Calculated properties

Crystal, Symmetry, System, Theory, Remark, Result, lab value
WSSe, "R3m, No. 160", -, HSE06, -, calculated minimum direct band gap 2.304 eV, "WSSe (alloy, P63/mmc): optical gap = 1.77 eV (1 layer, micro-photoluminescence peak)"
InGaAl4N6, Cm, -, PBEsol, -, total (electronic + ionic) dielectric constant 10, -
Bi3SbSe3Te3, "Cm, No. 8", -, PET-MAD-S 1.6+D3(BJ) (machine-learned potential), -, volume per atom 31 Å³ per atom, -
tungsten molybdenum telluride (WMoTe4), "P-6m2, No. 187", "neutral tungsten vacancy (V_W), 24-atom cell", vdW-DF, -, calculated gap between the highest occupied and lowest unoccupied levels 0.000 eV, -
Zr-Ni compound Zr2Ni, "I4/mcm, No. 140", "neutral zirconium on the nickel site (Zr_Ni), 24-atom cell, Ni-rich", LDA, -, formation energy E_f 2.8 eV, -
barium calcium titanium oxide (BaCaTi2O6), "P4/mmm, No. 123", -, PBE, -, excess enthalpy over a mechanical mixture of Pm-3m BaTiO3 and Pm-3m CaTiO3 11.04 meV/atom, -
Li9PN2, "R-3m, No. 166", -, GW (G0W0 from PBE), -, calculated band-gap energy 1.6 eV, -
Ir4Pd, C2/m, "(100) surface, 7.9 Å film", PBE, -, work function φ 5.4 eV, -
Ge5SiP6, "Cm, No. 8", "2D sheet, 2 layers", PBE+D3(BJ), -, ⟨dNN⟩ 2.338 Å; thickness between the outermost atoms 11.00 Å; average interlayer distance d 6.149 Å, -
Pt3SnS2Se6, "P3m1, No. 156", "antimony substituting for selenium (Sb_Se) (site 6 of 6), 1 in 24", PET-OMat-S (machine-learned potential), doubtful: it includes the strain energy of another functional's geometry, substitution energy E_sub 0.3 eV, -
InCr2FeO4Cl4, -, sheet, RPBE, not the ground state, maximum spin magnetic moment on a single atom 4.001 Bohr magnetons, -
indium nitride (11-20), -, 10.6 Å film, PBEsol, -, calculated band-gap energy 0.3 eV, bulk InN (P63mc): band gap = 0.7 eV (approximate)
In3P2As (11-20), "P3m1, No. 156", 10.5 Å film, PBEsol, -, ⟨dNN⟩ 2.545 Å; slab thickness between the outermost nuclei 9.147 Å; shortest interatomic contact 2.506 Å, -
iridium nickel silicide (IrNiSi2), "Pmc21, No. 26", "(010) surface, 17.9 Å film", MACE-MPA-0 (machine-learned potential), -, γ_surf 2.4 J m⁻², -
ZrHfSe3Te, "Pm, No. 6", "indium substituting for zirconium (In_Zr), 1 in 4", PBE+D3(BJ), -, substitution energy E_sub 3.2 eV, -
Cd2Zn3S3Se2, R3m, -, PBEsol, doubtful: it includes the strain energy of another functional's geometry, enthalpy of formation -0.6 eV atom⁻¹, -
HfZr3SSe7, P3m1, "neutral Hf-on-Zr antisite (site 1 of 3), 36-atom cell", PBE+D3(BJ), -, calculated gap between the highest occupied and lowest unoccupied levels 0.159 eV, -
WO2Br2, Pmma, "sheet, 2 layers", PBE, -, calculated band-gap energy 0.7 eV, -
manganese nickel oxide (MnNi3O4), "P2/m, No. 10", "aluminum substituting for manganese (Al_Mn), 1 in 4", PBEsol, doubtful, average DOS within approximately ±0.4 eV of the Fermi level 0.271 states/eV per atom; spin polarization ratio near the Fermi energy 1.79 %, -
InGa3As2Sb2, P3m1, "(11-20) surface, 6.4 Å film", PBEsol, doubtful: it includes the strain energy of another functional's geometry, γ_surf 0.5 J m⁻², -
H4MgCdO4, "C2/m, No. 12", "2D sheet, 1 layer", r2SCAN+D3(BJ), doubtful, hole conductivity effective mass (directional harmonic mean) 1.208 m₀, -
Cd3SeS2, "Imm2, No. 44", -, r2SCANh, doubtful: it includes the strain energy of another functional's geometry, excess enthalpy over a mechanical mixture of F-43m CdSe and F-43m CdS 3.149 meV/atom, -
scandium indium nitride (ScInN2), "R-3m, No. 166", "neutral scandium vacancy (V_Sc), 28-atom cell, from the pure elements", PBE, doubtful: it includes the strain energy of another functional's geometry, formation energy E_f 8.5 eV, -
Al-Cu compound Al2Cu, -, "thin (110)-oriented layer, about 8 Å thick, with Sn for the outermost Al", PBE, doubtful, average DOS within approximately ±0.2 eV of the Fermi level 0.315 states/eV per atom, -